Compound; Space group; Case; Method; Result; experiment
δ-SrSiO3; -; -; HSE06; calculated energy gap 6.2 eV; -
Li2ZnGeS4; I-4, No. 82; -; HSE06; "calculated smallest direct gap 4.00 eV; bandgap calculated with spin–orbit coupling (SOC) 3.89 eV"; Li2ZnGeS4 (β, monoclinic, Pc): band gap 3.49 eV
M'-YTaO4; P2/c, No. 13; -; PBE0; volume 12 A^3/atom; volume 12.22 Å³/atom (diffraction)
TlPbZrNbO6; R3m, No. 160; -; r2SCAN; volume 14 A^3/atom; -
Sr2Te5Br2; Cmcm; -; r2SCAN; "plasma energy (minimum over polarisation directions) 0.02 eV; second-highest principal plasma energy divided by the highest 0.98; solar absorption efficiency of a flat surface 33 %; visible light transmittance of a film 10 nm thick 79 %; Q_LSP (−ε′/ε″) at 633 nm 5.82; optical reflectivity at a wavelength of 633 nm 69 %"; -
Mg2TiN2; P-3m1, No. 164; spin-orbit: if heavy; r2SCAN; "Allen–Dynes logarithmic average frequency 38.4 meV; intrinsic London penetration depth from r²SCAN, with any correction for spin-orbit coupling 55 nm; coherence length ξ of the defect-free superconductor from r2SCAN, with any correction for spin-orbit interaction 1676 nm; λ⟨ω²⟩ (r2SCAN, with any SOC correction) 805 meV²"; -
SrCaN4; P4/mmm, No. 123; -; r2SCAN; "charge-current spin polarization Pj (majority spin positive) 67 %; lowest intraband plasma frequency over all polarization directions 0.52 eV; ħω_p (largest principal component) 1.03 eV; product of bulk resistivity and electron mean free path 239.1 10⁻¹⁶ Ω m²; (ρλ)_min (best transport axis) 144.9 10⁻¹⁶ Ω m²; worst-axis ρλ product 354.2 10⁻¹⁶ Ω m²"; -
Ca3Sc4O8; R-3m, No. 166; -; r2SCAN; "reflectivity difference ΔR between polarisations at λ = 633 nm 17 points; average interband ε2 from 800 to 2500 nm 3.0; average 700–1350 nm optical absorption per particle volume for a small spherical nanoparticle in water 45.8 μm² per μm³; average 400–700 nm optical absorption per particle volume for a small spherical nanoparticle in water 6.1 μm² per μm³"; -
Sr6La2Al4O15 (010); Cc, No. 9; -; r2SCAN; ionization potential (IP) 2.8 eV; -
PbSnGe2Te4; R3m, No. 160; -; r2SCAN+rVV10; "G-modulus 22 GPa; E 55 GPa"; -
CaAlNbO5; Cc, No. 9; -; r2SCAN; net magnetization 0.0 Bohr magnetons per atom; -
RaTiSe3; P21, No. 4; NM calculation; r2SCAN+rVV10; "G-modulus 14 GPa; E 37.8 GPa"; -
HfZr5N8 (10-1); P21/m, No. 11; -; r2SCAN; specific surface energy 1.8 J/m2; -
TaS; P-6m2; -; r2SCAN; reflectivity difference ΔR between polarisations at λ = 633 nm 23 points; -
Rb4Ba3Bi(CO3)4SeF3; Pmm2, No. 25; -; rev-vdW-DF2; net magnetization 0.0 Bohr magnetons per atom; -
WMo; Fd-3m, No. 227; -; r2SCAN, from the optical spectrum; ωp,intra 7.49 eV; -